Computed values

Q: What does r2SCAN+D4 give for lanthanum copper oxytelluride (LaCuOTe) (space group No. 129)?
A: The calculated minimum direct band gap is 1.469 eV.
Experimentally, it has a band gap of 2.31 eV (298 K, bulk sample).

Task: estimate the HSE06 hybrid DFT result for Cd2Al2SiGeO8F2 (space group C2) (-2.4% uniaxial strain along [010]).
Answer: distance from Al to its farthest first-shell neighbor 1.885 Å and mean ε_trans 0.885 %

Q: What does DFT-LDA give for V2MoSe6 (space group P1) (P1 order)?
A: The density of states within about 0.4 eV of the Fermi energy is 0.499 states/eV per atom.

Task: estimate the DFT (PBEsol) result for C6H12N2S4Sn (space group No. 15).
Answer: calculated minimum direct band gap 2.726 eV

Task: estimate the BEEF-vdW result for InGaAsSb (space group P4/mmm) (at 1 GPa).
Answer: mean atomic volume 24.6 A^3/atom

Task: estimate the HSE06 hybrid DFT result for As4Ru (space group No. 20).
Answer: formation energy -0.35 eV/atom

Q: What does optB88-vdW give for C7H5P (space group No. 7)?
A: The calculated energy gap is 2.92 eV.

Task: estimate the DFT (PBEsol) result for Sr4Pd2Au (space group R3m) (R3m order with 50% unlike pairs).
Answer: density of states within about 0.4 eV of the Fermi energy 0.535 states/eV per atom and total energy with respect to the R-3m configuration with 100% unlike-atom pairs -8.880 meV/atom

Q: What does BEEF-vdW give for NbV4Rh5 (space group P4/mmm)?
A: The density of states within about 0.2 eV of the Fermi energy is 1.136 states/eV per atom.

Task: estimate the PET-OMAD-S (machine-learned potential) result for Cu2HgS2SeSnTe (space group No. 8) (remark: without LO-TO splitting).
Answer: highest Γ-point phonon frequency 293 cm⁻¹

Q: What does DFT (PBEsol) give for MgSe2Zr (space group No. 194)?
A: The mean atomic volume is 19.8 A^3/atom.

Task: estimate the r2SCAN meta-GGA result for RhV (space group No. 65) (-1.5% [010] uniaxial strain).
Answer: lattice parameter a 5.780 Å, lattice parameter b 6.602 Å, lattice parameter c 2.802 Å, theoretical density 9.556 g/cm³, mean nearest-neighbour distance 2.483 Å and d_min(V–first shell) 2.344 Å

Task: estimate the rev-vdW-DF2 result for 1T-HfS2 (space group P-3m1).
Answer: mh* (harmonic average over directions) 0.708 m0

Task: estimate the HSE06 hybrid DFT result for InNZr2 MAX phase.
Answer: mean atomic volume 17.3 A^3/atom

Q: What does r2SCAN0 give for ordered In0.5Ga0.5N (space group No. 166)?
A: The calculated energy gap is 2.96 eV.
As measured, In0.5Ga0.5N (alloy, wurtzite, P63mc) has a band gap of 1.75 eV (film, 295 K, optical absorption).

Q: What does MACE-MPA-0 (machine-learned potential) give for Fe3Co3Pd4 (space group P3m1)?
A: The shear modulus (VRH average) is 47.36 GPa, the Young's modulus E in the Hill approximation is 128.7 GPa, the second-order elastic constant C11 is 230.3 GPa, the second-order elastic constant C12 is 134.7 GPa, the second-order elastic constant C13 is 96.57 GPa and the second-order elastic constant C33 is 253.4 GPa.